Calculated properties

| Formula | Symmetry | Functional | Volume [Å³/atom] | expt. |
|---|---|---|---|---|
| K2SnF4 | Cc | r²SCAN | 18.3 | - |
| BaBi3Na2O13Tc | R3, rhombohedral | vdW-DF-cx | 16.2 | - |
| BiVS3 | Pnma | r2SCAN+rVV10 | 20.7 | - |
| CuSe4Tl2V | Fddd, orthorhombic | r2SCAN+rVV10 | 26.4 | - |
| KLaMg4N12Zn12 | P312, trigonal | r2SCANh | 11.7 | - |
| N17O4Zr19 | R3m, rhombohedral | r²SCAN | 12.3 | - |
| NiPt2AgAu | Cmmm | r2SCAN+rVV10 | 15.0 | - |
| AgHoO6Ti2 | Pm, monoclinic | r²SCAN | 11.2 | - |
| Cu6O8Pt | C2/m, monoclinic | HSE | 12.3 | - |
| MnNi3O6 | R3, rhombohedral | HSE | 9.2 | - |
| O5Sr3Tl4 | P21/m, monoclinic | HSE | 21.7 | - |
| In2O6SnZn | R3, rhombohedral | r²SCAN | 12.0 | - |
| Ba7Hf8KN16 | R-3m, rhombohedral | r²SCAN | 15.5 | - |
| Cl4CuGa | P-42c, tetragonal | HSE | 27.1 | volume = 24.90 Å³/atom (288 K, diffraction) |
| platinum silicide | I4/mmm, tetragonal | r²SCAN | 19.7 | PtSi (Pnma): volume = 14.95 Å³/atom (diffraction) |
| AgCl6CuRe | P21, monoclinic | r2SCAN+rVV10 | 22.5 | - |
| BiNd2Pr3Pt2 | I-42m, tetragonal | r²SCAN | 29.1 | - |
| AlCoFeTi | F-43m, cubic | r2SCAN+rVV10 | 11.9 | - |
| K2Sc12Ge3P2S10 | C2/m | r²SCAN | 21.4 | - |
| CuO4ScTi | C2/m, monoclinic | r2SCAN+U | 13.8 | - |
| ordered BaZr0.25Ti0.75O3 | I4mm, tetragonal | r²SCAN | 13.4 | - |
| Bi2CuNi | P-3m1, trigonal | r²SCAN | 20.3 | - |
| CuNbO3 | C2/m | r²SCAN | 13.8 | volume = 13.54 Å³/atom (diffraction) |
| AlO5ScZn2 | P63/mmc, hexagonal | r²SCAN | 11.0 | - |
| Be2PoTe | Pna21, orthorhombic | r²SCAN | 23.9 | - |
| Cs11O3Te2 | R-3c, rhombohedral | r2SCAN+rVV10 | 46.0 | - |
| molybdenum monocarbide | I41md, tetragonal | DFT-LDA | 10.0 | - |
| Fe3Re3Sb2V10 | Pmm2, orthorhombic | r²SCAN | 14.9 | - |
| PdTl2 | I4/mmm, tetragonal | r²SCAN | 23.1 | PdTl2 (I4/mcm): volume = 21.58 Å³/atom (diffraction) |
| Se4Te2W3 | Cm, monoclinic | r²SCAN | 23.9 | - |
| NaMgH3 | Pnma | r²SCAN | 11.0 | volume = 11.38 Å³/atom (diffraction) |
| AgLi3Sr2Te4 | P-3m1, trigonal | r2SCAN+rVV10 | 28.5 | - |